formula	symmetry	functional	result	lab value
Tl2BiP2S7	C2/c, #15	MS2	energy of formation -0.41 eV/atom	-
green phase BaGd2CuO5	-	PBEsol	lattice constant a 12.187 Å; lattice constant b 5.676 Å; lattice constant c 7.177 Å	a = 12.321, b = 5.724, c = 7.226 Å (diffraction, on the paper's own axes)
Cu3Mg(OH)6Cl2	P-3m1, #164	PBE0	lattice constant a 6.270 Å; lattice constant c 5.803 Å	a = 6.273, c = 5.747 Å (293 K, diffraction)
skutterudite RhAs3	-	revPBE	lattice constant a 8.604 Å	a = 8.451 Å (diffraction)
ReB4	P63/mmc, #194	B3LYP, Reuss's bound, as under hydrostatic pressure	bulk modulus 301 GPa	-
CaB4O7	P21/c, #14	BLYP	lattice constant a 8.022 Å; lattice constant b 9.990 Å; lattice constant c 14.695 Å; cell angle β 120.37 degrees	-
eulytine (Bi4Si3O12)	-	revTPSS	lattice constant a 10.312 Å	a = 10.3 Å (eulytite, neutron diffraction)
CaWO4	I41/a, #88	vdW-DF3-opt2	bulk modulus 83 GPa	bulk modulus 74 GPa (scheelite, powder, ADXRD in diamond-anvil cell)
Yb	Fm-3m, #225	BLYP	lattice constant a 5.303 Å	a = 5.46 Å (fcc, 298 K)
Tl2Te3	Cc, #9	rVV10	energy of formation -0.14 eV/atom	Tl2Te3 (C2/c): formation enthalpy -90.2 kJ/mol (at 298 K, by electromotive force measurements)
tetragonal V5Si3	-	optB88-vdW	net moment 0.00 μB/atom	-
marcasite-type FeSe2	Pnnm	PBE0	isotropic shear modulus 99.2 GPa; isotropic Young's modulus 228 GPa; isotropic Poisson's ratio 0.149; elastic constant C11 251 GPa; elastic constant C12 31.2 GPa; elastic constant C13 62.0 GPa	-